Calculated properties

## LaPdZn2Si (I4mm)
DFT-PBEsol results
elastic stiffness constant C33: 142.9 GPa
elastic stiffness constant C44: 47.21 GPa
ħω_p (directional average): 5.144 eV
basal-plane Drude plasma energy ħω_p: 5.135 eV
c-axis unscreened plasma energy: 5.162 eV
orientationally averaged ρλ figure of merit: 12.76 10⁻¹⁶ Ω m²

## Al1 Ru1 Ti1 (#189)
DFT-PBEsol results
elastic stiffness constant C33: 240.3 GPa
elastic stiffness constant C44: 40.58 GPa
Poisson's ratio (Voigt–Reuss–Hill average): 0.392
longitudinal wave speed c_L in a polycrystal: 5.920 km s⁻¹
transverse acoustic velocity v_T in polycrystalline form: 2.496 km s⁻¹
Debye temperature derived from elastic moduli: 342.3 K

## Al3 Cu1 Ni1 Pt1 (#156)
DFT-PBEsol results
elastic stiffness constant C33: 307.4 GPa
elastic stiffness constant C44: 53.76 GPa
ħω_p (directional average): 6.002 eV
basal-plane Drude plasma energy ħω_p: 6.417 eV
c-axis unscreened plasma energy: 5.071 eV
orientationally averaged ρλ figure of merit: 12.07 10⁻¹⁶ Ω m²

## C2 Lu4 Sb1 Sn1 (#187)
DFT-PBEsol results
elastic stiffness constant C33: 185.5 GPa
elastic stiffness constant C44: 59.68 GPa
Poisson's ratio (Voigt–Reuss–Hill average): 0.228
longitudinal wave speed c_L in a polycrystal: 4.205 km s⁻¹
transverse acoustic velocity v_T in polycrystalline form: 2.497 km s⁻¹
Debye temperature derived from elastic moduli: 304.7 K

## As2 Pd2 Sr1 (#139)
DFT-r2SCAN results
elastic stiffness constant C33: 135.2 GPa
elastic stiffness constant C44: 43.88 GPa
Poisson's ratio (Voigt–Reuss–Hill average): 0.315
longitudinal wave speed c_L in a polycrystal: 4.311 km s⁻¹
transverse acoustic velocity v_T in polycrystalline form: 2.240 km s⁻¹
Debye temperature derived from elastic moduli: 275.3 K
measured: Debye temperature = 298 K (ThCr2Si2-type, collapsed tetragonal, single crystal, calorimetric, low-temperature heat capacity)

## Au2PSe4 (I-42m)
DFT-PBEsol results
elastic stiffness constant C33: 57.55 GPa
elastic stiffness constant C44: 11.64 GPa
Poisson's ratio (Voigt–Reuss–Hill average): 0.397
longitudinal wave speed c_L in a polycrystal: 2.470 km s⁻¹
transverse acoustic velocity v_T in polycrystalline form: 1.020 km s⁻¹
Debye temperature derived from elastic moduli: 118.7 K

## Ba1 Cd1 Pb1 (#194)
DFT-PBEsol results
elastic stiffness constant C33: 23.11 GPa
elastic stiffness constant C44: 25.16 GPa
Poisson's ratio (Voigt–Reuss–Hill average): 0.220
longitudinal wave speed c_L in a polycrystal: 2.721 km s⁻¹
transverse acoustic velocity v_T in polycrystalline form: 1.630 km s⁻¹
Debye temperature derived from elastic moduli: 166.6 K

## C1 Ru1 Zr1 (#189)
DFT-PBEsol results
elastic stiffness constant C33: 423.7 GPa
elastic stiffness constant C44: 149.6 GPa
Poisson's ratio (Voigt–Reuss–Hill average): 0.282
longitudinal wave speed c_L in a polycrystal: 7.025 km s⁻¹
transverse acoustic velocity v_T in polycrystalline form: 3.873 km s⁻¹
Debye temperature derived from elastic moduli: 555.8 K

## Hg2 Mg1 N4 W1 (#121)
DFT-PBEsol results
elastic stiffness constant C33: 166.5 GPa
elastic stiffness constant C44: 24.26 GPa
Poisson's ratio (Voigt–Reuss–Hill average): 0.388
longitudinal wave speed c_L in a polycrystal: 4.196 km s⁻¹
transverse acoustic velocity v_T in polycrystalline form: 1.796 km s⁻¹
Debye temperature derived from elastic moduli: 246.2 K

## Ag1 Cs1 Se1 (#194)
DFT-PBEsol results
elastic stiffness constant C33: 39.63 GPa
elastic stiffness constant C44: 13.66 GPa
Poisson's ratio (Voigt–Reuss–Hill average): 0.271
longitudinal wave speed c_L in a polycrystal: 3.098 km s⁻¹
transverse acoustic velocity v_T in polycrystalline form: 1.735 km s⁻¹
Debye temperature derived from elastic moduli: 183.0 K

## Hf1 Se3 Te1 Ti1 (#156)
rVV10 results
elastic stiffness constant C33: 43.53 GPa
elastic stiffness constant C44: 12.43 GPa
Poisson's ratio (Voigt–Reuss–Hill average): 0.247

## Ta2Nb2VN5 (P-6m2)
DFT-PBEsol results
elastic stiffness constant C33: 841.5 GPa
elastic stiffness constant C44: 240.1 GPa
Poisson's ratio (Voigt–Reuss–Hill average): 0.218
longitudinal wave speed c_L in a polycrystal: 7.834 km s⁻¹
transverse acoustic velocity v_T in polycrystalline form: 4.702 km s⁻¹
Debye temperature derived from elastic moduli: 713.2 K